rSCAN predicts that tetragonal Be2TeSe (P-4m2, tetragonal) has an atomic volume of 19.8 Å3/atom. DFT-PBE gives Cu3Au-type Pt3Cd an atomic volume of 16.5 Å3/atom. DFT-PBEsol predicts that cubic TaNb (Pm-3m, cubic) has a resistivity ρ at 300 K of 14.0 μΩ-cm. As measured, Nb0.5Ta0.5 (alloy, Im-3m) has a resistivity of 16.66 μΩ cm (300 K, drawn wire). DFT-PBE predicts that L10 NiCu (P4/mmm, tetragonal) has an average vF of 2.879 10⁵ m/s. HSE06@PBE predicts that cubic CsHgF3 (Pm-3m, cubic) (same cell size and shape as CsCdF3) has a calculated lowest direct bandgap of 5.493 eV. DFT-PBEsol gives trigonal Pd2CuIn (P3m1, trigonal) a c13 of 110.3 GPa, a c33 of 253.9 GPa, a c44 of 51.39 GPa, a direction-averaged ωp of 5.511 eV, a Drude ħω_p (ab-plane component) of 5.716 eV and a ħω_p,c of 5.074 eV. GW (G0W0@LDA) gives marcasite-type osmium diphosphide (remark: doubtful: the step to a band edge, which was taken from another method's bands, may not hold here) a calculated lowest direct bandgap of 0.784 eV. PET-OMAD-S (machine-learned potential) gives zinc-blende BeSe (F-43m) a Tr(κL)/3 at room temperature of 107.4 W/(m K) and an average κL at room temperature (isotopically pure) of 235.0 W/(m K). DFT-PBEsol gives trigonal TiSiC2 (P3m1, trigonal) (ε_[11-20] = +1.5%, uniaxial) an atomic volume of 11.5 Å3/atom. DFT (LDA) gives wurtzite aluminium nitride (+2% isotropic strain within the (0001) plane) a calculated bandgap of 4.15 eV. In experiments on unstrained AlN (2H, P63mc), the band gap is 6.2 eV (300 K). DFT-PBEsol predicts that zinc-blende InP (F-43m) (-1.2% uniaxial strain along [111]) has an a-axis length of 5.869 Å, a ρ of 4.791 g cm⁻³, a mean NN distance of 2.534 Å, a smallest first-neighbour distance of indium of 2.534 Å, a longest In bond length in the first coordination shell of 2.544 Å and a mean transverse normal strain of 0.284 %. Experimentally, unstrained InP (F-43m) has a = 5.87 Å (300 K). Experimentally, unstrained InP (zincblende, F-43m) has a density of 4.789 g/cm³. DFT-PBE predicts that tetragonal Ti2Cd (I4/mmm, tetragonal) has an atomic volume of 18.5 Å3/atom. In the lab, Ti2Cd (I4/mmm) shows a volume of 18.36 Å³/atom (diffraction). GLLB-SC gives Cd2TeS (Cm) a CBM effective mass of 0.12 m₀. DFT-PBEsol predicts that wurtzite zinc monosulfide (P6_3mc, hexagonal) (+1.5% isotropic strain within the (0001) plane) has a modulus of rigidity (Hill average) of 33.64 GPa, an E_VRH of 87.42 GPa, a c11 of 119.0 GPa, a c12 of 53.20 GPa and a c13 of 42.34 GPa. In experiments on unstrained ZnS (P63mc), the shear modulus is 33.3 GPa (single crystal), the Young's modulus is 87.3 GPa (single crystal), the C11 is 122 GPa (single crystal, ultrasonic), the C12 is 59 GPa (single crystal, ultrasonic) and the C13 is 50.9 GPa. DFT-r2SCAN predicts that hexagonal close-packed lutecium has a compression modulus of 47 GPa. Measurements on it find a bulk modulus of 47.6 GPa (hcp). DFT-PBEsol gives tetragonal B3N2P (I-4m2, tetragonal) (remark: doubtful) a hole effective mass (harmonic mean over directions) of 0.273 m₀. WC gives tetragonal perovskite lead(II) titanate (remark: doubtful) a CBM effective mass of 0.84 m₀. DFT-PBEsol predicts that hexagonal LaCdGe (P6_3/mmc, hexagonal) (same cell size and shape as LaAuGe) has a mean NN distance of 2.810 Å and an average Cd-site bond length (3 nearest neighbors) of 2.585 Å. GW (G0W0@PBE) gives cubic rubidium hexachloroplumbate(IV) (Fm-3m, cubic) a calculated lowest direct bandgap of 2.871 eV. DFT-PBEsol predicts that PdAl (P213) has a Poisson's ratio νH in the Hill approximation of 0.312, a speed of sound (longitudinal, polycrystalline) of 5.815 km/s, a transverse wave speed cT in a polycrystalline solid of 3.038 km/s and a θD^el of 417.2 K. DFT-r2SCAN gives hexagonal yttrium diboride (P6/mmm, hexagonal) (same cell size and shape as LuB2) a ρλ figure of merit for basal-plane transport of 10.71 10⁻¹⁶ Ω m² and a c-axis resistivity scaling figure of merit (ρ0λ) of 15.35 10⁻¹⁶ Ω m². vdW-DF-C09 predicts that rhombohedral KYS2 (R-3m, rhombohedral) has an atomic volume of 25.0 Å3/atom. When it is measured, the volume is 25.54 Å³/atom (293 K, diffraction). DFT-PBEsol gives hexagonal Mo2CSi (P-6m2, hexagonal) an a-axis length of 2.954 Å, a lattice constant c of 6.498 Å, a ρ of 7.842 g cm⁻³ and a mean NN distance of 2.280 Å. PBE+D3 gives wurtzite GaN (P63mc) (+1.6% biaxial strain in the (11-20) plane) an atomic volume of 11.8 Å3/atom. When unstrained GaN (P63mc) is measured, the volume is 11.52 Å³/atom (diffraction).